Simulation summary

- CaB6 (space group Pm-3m): PBE volume 10 Å³ per atom [lab value: volume = 10.21 Å³/atom (diffraction)]
- VN (space group Fm-3m): PBEsol (remark: doubtful) elastic constant C11 698.0 GPa [lab value: VN (Fm-3m): C11 = 533 GPa (film, line-focus acoustic microscopy)]